crystal; symmetry; functional; remark; volume [Å³ per atom]; experiment
hexagonal FeGe; -; r2SCAN0; -; 15.7; FeGe (P213): volume 12.89 Å³/atom (diffraction)
half-Heusler TiNiSn; -; PBE0; -; 16.9; volume 17.47 Å³/atom (diffraction)
orthorhombic perovskite AgNbO3; Pbcm, No. 57; AM05; -; 12.1; volume 12.15 Å³/atom (292 K, diffraction)
monoclinic Bi7O5F11; C2, No. 5; vdW-DF-cx; -; 14.8; volume 14.85 Å³/atom (293 K, diffraction)
LaIr2; Fd-3m; DFT-r2SCAN; -; 19.1; volume 18.92 Å³/atom (diffraction)
monoclinic ThC2; -; MS2; -; 15.3; volume 14.69 Å³/atom (diffraction)
Heusler Cu2MnIn; -; DFT-r2SCAN; -; 14.7; volume 15.02 Å³/atom (diffraction)
trigonal Te; P3121; rev-vdW-DF2; -; 33.4; volume 33.77 Å³/atom (diffraction)
C15 TaV2; Fd-3m; optB86b-vdW; -; 14.8; volume 15.29 Å³/atom (diffraction)
spinel MgCr2O4; -; LAK; -; 10.6; volume 10.33 Å³/atom (diffraction)
orthorhombic LaRh; Cmcm, No. 63; optB86b-vdW; -; 23.2; -
α-YAl3; -; revPBE+D3; -; 18.6; -
tetragonal TiBe12; I4/mmm, No. 139; DFT-PBE; -; 8.6; -
corundum-type V2O3; R-3c, No. 167; PET-OMATPES (a learned potential that was trained on r2SCAN), at its own relaxed structure and not DFT's; -; 10.0; volume 9.91 Å³/atom (diffraction)
monoclinic RbAuCl4; C2/c, No. 15; DFT-PBE; -; 32.8; volume 29.33 Å³/atom (diffraction)
Sr3Cu2Sc2O5S2; I4/mmm; r2SCAN0; -; 15.2; volume 15.42 Å³/atom (diffraction)
orthorhombic Re3B; Cmcm, No. 63; DFT-r2SCAN; -; 12.3; volume 12.21 Å³/atom (diffraction)
chalcopyrite AgAlSe2; I-42d; BEEF-vdW; -; 25.9; volume 23.83 Å³/atom (diffraction)
spessartine garnet Mn3Al2Si3O12; -; DFT-HSE06; -; 9.8; volume 9.78 Å³/atom (156 K, diffraction)
portlandite Ca(OH)2; -; PBE+D3; -; 10.6; volume 10.84 Å³/atom (83 K, diffraction)
triclinic AgBiP2S6; P-1, No. 2; AM05; it relaxed far from the starting structure; 23.5; volume 21.67 Å³/atom (293 K, diffraction)
parawollastonite-type CdSiO3; -; MACE-MPA-0 (a learned potential that was trained on PBE), at its own relaxed structure and not DFT's; -; 13.3; volume 12.62 Å³/atom (293 K, diffraction)
orthorhombic SbSeI; Pnma, No. 62; HSEsol; -; 31.3; volume 31.15 Å³/atom (diffraction)
BiCu3S3; P212121; DFT-HSE06; -; 20.0; volume 19.26 Å³/atom (diffraction)
kagome CsTi3Bi5; -; rVV10; -; 31.2; -
kosmochlor (NaCrSi2O6); -; PBE0; -; 10.5; volume 10.50 Å³/atom (297 K, diffraction)
TbB2; P6/mmm; DFT-PBEsol; -; 12.0; volume 12.20 Å³/atom (diffraction)
orthorhombic PrLuSe3; Cmcm, No. 63; revPBE; -; 27.3; volume 25.67 Å³/atom (193 K, diffraction)
zincblende BeTe; -; r2SCAN0; -; 22.4; -
LuFeO3 orthoferrite; -; PBE+D3; -; 10.9; volume 10.94 Å³/atom (diffraction)
monoclinic Tl2Te3; Cc, No. 9; r2SCANh; -; 36.8; volume 32.91 Å³/atom (diffraction)
rocksalt CaSe; Fm-3m, No. 225; revTPSS; -; 26.1; -